We ran AM05 on TaNbPd₃ (space group No. 63) and found that its computed VBM–CBM gap is 0.00 eV.
When Pd4SnBi (space group F-43m) is calculated with r2SCAN, the mass per unit volume is 11.31 g/cm3, the ⟨dNN⟩ is 2.848 Å, the unit-cell edge length a is 7.620 Å and the mean Pd-site bond distance (CN = 6) is 2.694 Å.
We ran PBEsol on BaMgOS (space group P63mc) (on the lattice of BaCdOS) and found that its computed smallest valence-to-conduction band gap at the same k-point is 3.251 eV.
We ran HSE06+BSE on GaAl₂BN₄ (space group No. 121) (at 9 GPa) and found that its index of refraction n at a wavelength of 589 nm accounting for electron-hole attraction is 2.272.
When Hf₂SnS₄Se₂ (space group No. 8) is calculated with r2SCAN-L (remark: doubtful: it includes the strain energy of another functional's geometry), the E_form is -1.25 eV/atom.
We ran rMS-RPBEl on Pd₃CuAg₂O₆ (space group No. 10) and found that its volume per atom is 13.3 A^3/atom.
We ran SevenNet-0+D3(BJ) (machine-learned potential) on RbNaCdTe₂ (space group No. 119) and found that its E_form is -0.80 eV/atom.
When Fr₂PdH₆ (space group No. 225) (at 1 GPa) is calculated with r2SCAN (remark: without LO-TO splitting), the highest phonon wavenumber at q = 0 (without LO–TO splitting) is 1971 1/cm.
When AuPd₃In₂ (space group No. 38) is calculated with MACE-MPA-0 (machine-learned potential), the frequency of the lowest Γ-point optical mode (negative values denote imaginary frequencies) is 46.65 1/cm.
When Ba2SrRuO6 (space group R-3) is calculated with PBEsol+SOC (remark: not the ground state), the mean density of states in a window of roughly ±0.2 eV centred on EF is 0.552 states/eV per atom, the largest local magnetic moment (spin contribution) is 1.215 Bohr magnetons and the largest single-atom μ_orb (magnitude) is 0.083 Bohr magnetons.
We ran r2SCAN on CrIr₃ (space group No. 221) (+3% uniaxial strain along [111], other dimensions held) and found that its ⟨dNN⟩ is 2.691 Å, its distance from chromium to the closest atom in its first coordination shell is 2.691 Å and its d_max from Cr to its first coordination shell is 2.745 Å.
When Hf₂ZrCN₂ (space group No. 156) (+1.5% uniaxial strain along [11-20]) is calculated with r2SCAN, the volume per atom is 12.2 A^3/atom.
We ran r2SCAN on Y2Si2Se7 (space group C2/m) (remark: without LO-TO splitting) and found that its highest phonon wavenumber at q = 0 (without LO–TO splitting) is 429 1/cm.
When CoB2 (space group P63/mmc) is calculated with r2SCAN, the mean density of states in a window of roughly ±0.2 eV centred on EF is 0.396 states/eV per atom.
When SiS₂ (space group No. 154) (at 1.5 GPa) is calculated with r2SCAN-L, the volume per atom is 20.6 A^3/atom. In experiments on SiS2 (I-42d) at ambient pressure, the volume is 21.34 Å³/atom (diffraction).
When Cs₃NaMoWO₈ (space group No. 156) (-0.5% biaxial strain in the (0001) plane) is calculated with PBEsol, the computed smallest valence-to-conduction band gap at the same k-point is 4.689 eV.